Simulation summary

Compound & Space group & System & observed & Theory & Volume [Å³ per atom] \\
\hline
tetragonal La2Zn3Al5 & P4mm & ISPIN = 1 & - & r2SCAN meta-GGA & 20 \\
MgNb3O8 & P1 & - & - & r2SCAN meta-GGA & 11 \\
orthorhombic aluminum arsenate & Cmmm & - & AlAsO4 (P3121): volume = 13.68 Å³/atom (diffraction) & r2SCAN meta-GGA & 9 \\
orthorhombic LiMgMn2GeAs & Pmm2 & - & - & r2SCAN meta-GGA & 19 \\
MgZnO2 & P3m1 & - & - & r²SCANh & 12 \\
orthorhombic SiTeSe & I2_12_12_1 & - & - & r²SCAN+rVV10 & 29 \\
Cs5TlSc2(BO3)4 & P-1 & - & - & r2SCAN meta-GGA & 19 \\
orthorhombic LiPdCrO4 & Imma & - & - & r²SCAN+U & 11 \\
monoclinic selenium & P2/c & - & Se (P21/c): volume = 30.13 Å³/atom (diffraction) & r2SCAN meta-GGA & 31 \\
rhombohedral TlGaF6 & R-3 & - & - & r2SCAN meta-GGA & 13 \\
Zr2Rh6B & Fm-3m & - & - & r2SCAN meta-GGA & 14 \\
NF3·HF & Cm & no spin & - & r²SCAN+rVV10 & 12 \\
PbHfCl6 & C2 & - & - & r²SCAN+rVV10 & 30 \\
rhombohedral K4Cd4W3MoTe8Cl12 & R3 & - & - & r2SCAN meta-GGA & 29 \\
rhombohedral Li2Mg12ScAlO16 & R-3m & - & - & r²SCAN+rVV10 & 9 \\
monoclinic Ca3La7Ce3N13 & Cm & - & - & r2SCAN meta-GGA & 17 \\